Calculated properties

* Ag2Cu3Al8 (Cmmm), (110) surface, 6.8 Å film: GGA-PBEsol work function 4.42 eV
* hcp Ba (P63/mmc), (10-10) surface, 11.3 Å film: DFT-LDA work function 2.63 eV; vs experimental value: Ba (Im-3m): work function = 2.5 eV (approximate value, photoelectric)
* 2H-ScCuO2 (#194), Ta_Sc, sublattice concentration 1/8: WC computed widest gap near the Fermi level 0.957 eV, computed gap between filled and empty levels 0.957 eV; vs experimental value: undoped ScCuO2 (3-layer polytype, R-3m): optical gap = 3.88 eV (powder, UV-vis absorption spectra)
* YNi4Cu8 (#12): r2SCAN+rVV10 density of states within about 0.4 eV of the Fermi level 0.582 states/eV per atom
* LaMnSbO6 (#149): r²SCAN volume 13.2 Å³ per atom
* Ta3Al, (010)-cut slab, ca. 10 Å thick, in the ordered crystal's own setting, outermost Al sites occupied by In: GGA-PBEsol mean distance to the nearest neighbour 2.756 Å, height between the outermost atoms 8.309 Å, distance from a replaced site to the nearest atom of the rest of the film 2.884 Å
* (010)-oriented Au3AgSn2 surface (#63), slab thickness = 7.6 Å: GGA-PBEsol computed band gap 0.00 eV
* cubic BaSnO3 (#221), Ti_Ba, sublattice concentration 1/7: r²SCAN (remark: doubtful: the result may have an error that comes from the set-up or the analysis) mean distance from the doped site to its 12 nearest neighbours 2.787 Å